Simulation summary

double perovskite MoNiBa2O6 (Fm-3m)
functional: HSEsol
remark: not the ground state
maximum atom-resolved spin moment: 1.739 μ_B
lab value: ordered moment = 2.04 μB (for Ni, by neutron diffraction, on a powder)

KFeCl3 (Pnma), +0.75% biaxial strain in the (010) plane
functional: DFT-PBEsol
maximum atom-resolved spin moment: 3.410 μ_B
elastic strain energy: 0.089 meV per atom
average in-plane stress (tensile positive): 0.353 GPa
lab value: unstrained KFeCl3 (Pnma): ordered moment = 4.1 μB (for Fe, 4.2 K, neutron diffraction)

NiRuI6, freestanding sheet
functional: DFT-PBE
maximum atom-resolved spin moment: 0.462 μ_B

ZnMn2O3 (Immm)
functional: PBE+U
maximum atom-resolved spin moment: 4.580 μ_B

Sn2Ir2Ni (I4_1/amd)
functional: DFT-PBE
maximum atom-resolved spin moment: 0.000 μ_B

V3CoNa2O10 (Pm)
functional: PBE+U
maximum atom-resolved spin moment: 2.890 μ_B

BaFe2P2O8 (P-1)
functional: DFT-PBE
maximum atom-resolved spin moment: 3.578 μ_B
lab value: BaFe2P2O8 (R-3): ordered moment = 5 μB (for Fe, powder neutron diffraction)

V3NaK2O9 (Pm)
functional: PBE+U
maximum atom-resolved spin moment: 0.000 μ_B

orthorhombic lithium manganese(III) oxide, (010) plane strained biaxially by +1%
functional: DFT-r2SCAN
maximum atom-resolved spin moment: 3.611 μ_B
elastic strain energy: 1.544 meV per atom
average in-plane stress (tensile positive): 2.912 GPa
lab value: LiMnO2 (Pmmn): ordered moment = 3.69 μB (for Mn, at 11 K, by neutron diffraction, on a powder)

CuV2Ge4 (Cmcm)
functional: DFT-PBE
maximum atom-resolved spin moment: 0.000 μ_B

KCoO2 (I-4), +1.5% biaxial strain in the (001) plane
functional: PBEsol+U
maximum atom-resolved spin moment: 2.803 μ_B

perovskite VSrO3, ferromagnetic (110) sheets with alternating magnetization
functional: DFT-PBE
remark: doubtful
maximum atom-resolved spin moment: 0.090 μ_B

CrAuO2 (C2/m)
functional: DFT-HSE06
maximum atom-resolved spin moment: 2.874 μ_B

LiFeCO4 (Pnma)
functional: PBE+U
maximum atom-resolved spin moment: 4.290 μ_B

Co2MgNa3F9 (P4/mmm)
functional: PBE+U
maximum atom-resolved spin moment: 2.800 μ_B

sodium ferrite (C2/m)
functional: DFT-HSE06
maximum atom-resolved spin moment: 4.202 μ_B
lab value: NaFeO2 (β, Pna21): ordered moment = 4.2 μB (for Fe, 290 K)

Li6NiV2F18 (C2/m)
functional: DFT-r2SCAN
maximum atom-resolved spin moment: 1.960 μ_B

K2MnF4 (I4/mmm), -1.5% uniaxial strain along [110]
functional: DFT-PBEsol
maximum atom-resolved spin moment: 4.375 μ_B
elastic strain energy: 0.638 meV per atom
uniaxial stress (tension positive): -0.655 GPa
lab value: unstrained K2MnF4 (K2NiF4 type, I4/mmm): ordered moment = 4.54 μB (single crystal, for Mn, 4.2 K, neutron scattering)

V6Mg4O13 (C2)
functional: PBE+U
maximum atom-resolved spin moment: 2.290 μ_B

Ba2FeTaO6 (P4/mmm), spins alternating (110) planes
functional: HSEsol
maximum atom-resolved spin moment: 4.129 μ_B

Ca3MnO4 (C2/m), +1% biaxial strain in the (010) plane
functional: DFT-PBEsol
maximum atom-resolved spin moment: 4.319 μ_B
elastic strain energy: 1.739 meV per atom
average in-plane stress (tensile positive): 2.299 GPa

WTi3O8 (C222), +3% biaxial strain in the (010) plane, other dimensions held
functional: DFT-PBEsol
maximum atom-resolved spin moment: 0.335 μ_B
elastic strain energy: 28.42 meV per atom
average in-plane stress (tensile positive): 12.29 GPa

SnMn2S4 (Cmmm), (001) plane strained biaxially by +1.2%
functional: DFT-r2SCAN
maximum atom-resolved spin moment: 4.313 μ_B

2H-BaMnO3 (P63/mmc)
functional: DFT-PBEsol
remark: not the ground state
maximum atom-resolved spin moment: 2.688 μ_B
lab value: ordered moment = 1.31 μB (for Mn, 1.7 K, neutron powder diffraction)